With DFT-PBEsol, we obtain for ZrTiSe4 [P2/m] (-1.5% biaxial strain in the (100) plane) (remark: doubtful) a density of states N(E) averaged over approximately E_F ± 0.2 eV of 0.189 states/eV per atom.
Calculations on Al2AgCo [P4/mmm, no. 123] (magnetic ordering: ferromagnetic) with DFT (LDA) yield a density of states N(E) averaged over approximately E_F ± 0.4 eV of 0.437 states/eV per atom, a near-E_F spin polarization of -0.27 % and a max. atomic spin moment m_s of 0.361 μ_B.
Calculations on Bi2SnHg [R3m, no. 160] with PET-MAD-S 1.6 (machine-learned potential) yield a Voigt–Reuss–Hill shear modulus of 8.64 GPa, a Young's modulus E in the Hill approximation of 24.07 GPa, an elastic stiffness coefficient c11 of 58.91 GPa, an elastic stiffness coefficient c12 of 38.35 GPa, an elastic stiffness coefficient c13 of 23.90 GPa and an elastic stiffness coefficient c33 of 50.37 GPa.
Calculations on HfSSe [P3m1, no. 156] (uniaxial strain ∥ [0001]: -1.5%) with DFT (LDA) yield a ΔE vs. the undeformed cell of 1.172 meV per atom and a uniaxial stress (tension positive) of -0.805 GPa.
Calculations on GaBP2 [P-4m2, no. 115] with HSE06@PBE yield a calculated energy band gap of 1.1 eV.
With MACE-MPA-0 (machine-learned potential), we obtain for AlAuNd [P63/mmc, no. 194] (remark: without LO-TO splitting) an ω_max(Γ) of 256 1/cm.
With DFT-PBE, we obtain for MnCdO2 [R-3m, no. 166] (+1.5% isotropic strain within the (0001) plane) (remark: not the ground state) a magnetic moment per atom of 1.2 Bohr magnetons per atom.
With DFT-r2SCAN, we obtain for Mo2WNbS8 [Pmm2, no. 25] (uniaxial strain ∥ [010]: -2%) a calculated energy band gap of 0.0 eV.
In experiments on GaInO3 (P63/mmc), the volume is 11.42 Å³/atom (diffraction). Calculations on GaInO3 [P63/mmc, no. 194] with SevenNet-0 (machine-learned potential) yield a cell volume per atom of 12 Å^3/atom.
Calculations on Cd5HgTe6 [Cm, no. 8] with DFT-r2SCAN yield an average Cd-site bond length (4 nearest neighbors) of 2.839 Å.
Calculations on L10 PtPd [P4/mmm, no. 123] with SevenNet-0 (machine-learned potential) (remark: without LO-TO splitting) yield an ω_max(Γ) of 133 1/cm.
When YN (Fm-3m) is measured, the volume is 14.65 Å³/atom (diffraction). Calculations on YN [F-43m, no. 216] with DFT-PBEsol yield a cell volume per atom of 18 Å^3/atom.
Calculations on HgMg2SeTe2 [I-4m2, no. 119] (+1.2% isotropic strain within the (001) plane) with DFT-PBE yield a calculated energy band gap of 0.7 eV.
With PET-OMAD-S+D3(BJ) (machine-learned potential), we obtain for In2Al3P5 [Imm2] (+2% biaxial strain in the (100) plane, other dimensions held) a ΔE vs. the undeformed cell of 9.785 meV per atom and a mean in-plane stress σ_∥ (positive = tensile) of 3.485 GPa.
Calculations on GeSSe [P1, no. 1] with DFT (LDA) yield an effective mass of electrons of 0.44 mₑ.
With DFT-PBE, we obtain for NaGe2 [P-3m1, no. 164] an elastic Debye temperature θ_D of 228.6 K.
Experimentally, FeCo (Pm-3m) has an ordered moment of 2.8 μB (for Fe, ordered alloy, approximate, neutron diffraction and magnetization). Calculations on CsCl-type FeCo with DFT-PBE yield a density of states N(E) averaged over approximately E_F ± 0.2 eV of 0.725 states/eV per atom, an average band velocity magnitude at E_F of 3.858 10⁵ m/s, a near-E_F spin polarization of -56.72 % and a max. atomic spin moment m_s of 2.769 μ_B.
Calculations on Ga4P2AsSb [Cm] with PET-MAD-S 1.6 (machine-learned potential) yield an enthalpy of formation of -0.4 eV per atom.
With MACE-MPA-0+D3(BJ) (machine-learned potential), we obtain for Cu2HgSiSe4 [I-4] an elastic stiffness coefficient c44 of 24.77 GPa, a Voigt-Reuss-Hill Poisson ratio ν_VRH of 0.371, a longitudinal acoustic velocity (polycrystalline average) of 3.795 km/s, a v_t (polycrystal) of 1.719 km/s and an elastic Debye temperature θ_D of 204.5 K.
In experiments on Ta2O5 (Pmmm), the volume is 12.73 Å³/atom (diffraction). Calculations on B-Ta2O5 [C2/c, no. 15] with DFT-PBEsol yield a cell volume per atom of 12 Å^3/atom.
Calculations on PtNi3Ge4 [Cmmm] with DFT-PBEsol yield a density of states N(E) averaged over approximately E_F ± 0.2 eV of 0.494 states/eV per atom.
Calculations on a sheet of GeSe2 with DFT-PBEsol yield a work function φ of 5.7 eV.
With PBE+U, we obtain for Mn3Li4O8 [R-3m, no. 166] an a-axis length of 5.739 Å and a lattice parameter c of 15.19 Å.
With PBE+D3(BJ), we obtain for SbGaNP [Pm] (-0.75% uniaxial strain along [001]) a density of states N(E) averaged over approximately E_F ± 0.2 eV of 0.111 states/eV per atom.
With DFT-PBEsol, we obtain for AlRbO2 [Fd-3m, no. 227] an effective mass of electrons of 0.38 mₑ.
Calculations on RuCaBaO4 [I4mm, no. 107] (-1% isotropic strain within the (001) plane) with DFT-PBEsol yield a cell volume per atom of 13 Å^3/atom.
With DFT-PBE, we obtain for Sr2SnTiO6 [P4/mmm] (started as P4mm) a cell volume per atom of 13 Å^3/atom.
Experiment gives PbTe (Fm-3m) a band gap of 0.32 eV (rock salt, 300 K, earlier experiment). Calculations on rock-salt PbTe with GW (G0W0@PBE) yield a calculated energy band gap of 1.1 eV.
Calculations on SiIn [Fm-3m, no. 225] with DFT-r2SCAN (remark: without LO-TO splitting) yield an ω_max(Γ) of 206 1/cm.
With B3LYP, we obtain for Ga3InTeSe3 [P3m1, no. 156] (uniaxial strain ∥ [11-20]: +3%) (remark: doubtful: the step to a band edge, which was taken from another method's bands, may not hold here) a calculated E_g (direct) of 0.752 eV.
Calculations on L12 FePd3 [Pm-3m, no. 221] with DFT-r2SCAN (remark: doubtful) yield a density of states N(E) averaged over approximately E_F ± 0.2 eV of 0.612 states/eV per atom.
Calculations on SnPdNi2 [Fm-3m, no. 225] with WC yield a Fermi-level density of states of 0.619 states/eV per atom and an average band velocity magnitude at E_F of 5.575 10⁵ m/s.